First-principles data

GFN1-xTB (tight binding) run on ordered W₀.₅Mo₀.₅SSe (space group #156), +1.5% equibiaxial strain in (0001) finished: volume = 18.8 Å³ per atom
PBE+D3(BJ) run on Mo₃VS₇Se (space group #8), under 4 GPa pressure finished: volume = 16.3 Å³ per atom
rev-vdW-DF2 run on NbSi₇C₄Ge₄ (space group #156) finished: volume = 14.9 Å³ per atom
MACE-MPA-0 (machine-learned potential) run on RuCo (space group #65) finished: volume = 13.0 Å³ per atom
DFT (PBEsol) run on Pb3ZnS4 (space group R-3m) finished: volume = 23.0 Å³ per atom
DFT (PBEsol) run on In5As3Sb2 (space group R3m) finished: volume = 31.3 Å³ per atom
PBEsol+D3 run on NaLiSO (space group #156), under 10 GPa pressure finished: volume = 13.0 Å³ per atom
DFT-LDA run on α-SnO finished: volume = 16.5 Å³ per atom; vs measured: volume = 17.46 Å³/atom (diffraction)
DFT (PBE) run on B2 ZrPd (space group #221) finished: volume = 18.8 Å³ per atom
PET-OMat-S (machine-learned potential) run on AlBi2FeO6 (space group C2/m) finished: volume = 12.0 Å³ per atom
PET-OMat-S (machine-learned potential) run on CsCl-type LaHg (space group #221) finished: volume = 29.9 Å³ per atom; vs measured: volume = 28.25 Å³/atom (diffraction)
DFT (PBEsol) run on Ga₃Al₂InN₃P₃ (space group #157), +3% equibiaxial strain in (112̄0) finished: volume = 16.4 Å³ per atom